Calculated properties

We ran r²SCAN on the (10$\bar{1}$0) trigonal Sc$_{2}$C surface [P$\bar{3}$m1, No. 164] (5.7 Å thin film) and found that its calculated band gap E$_{g}$ is 0.00 eV.
When the (001) orthorhombic MgPd$_{2}$ surface [Pnma, No. 62] (12.2 Å thin film) is calculated with HISS, the calculated band gap E$_{g}$ is 0.00 eV.
We ran HSE06 on the (100) orthorhombic BeGeN$_{2}$ surface [Pna2$_{1}$, No. 33] (12.9 Å thin film) and found that its calculated band gap E$_{g}$ is 2.69 eV. In the lab, bulk BeGeN2 (Pmc21) shows a band gap of 4.9 eV (powder, diffuse reflectance).
We ran r²SCAN on the (100) tetragonal PuOF surface [P4/nmm, No. 129] (7.8 Å thin film) and found that its calculated band gap E$_{g}$ is 0.22 eV.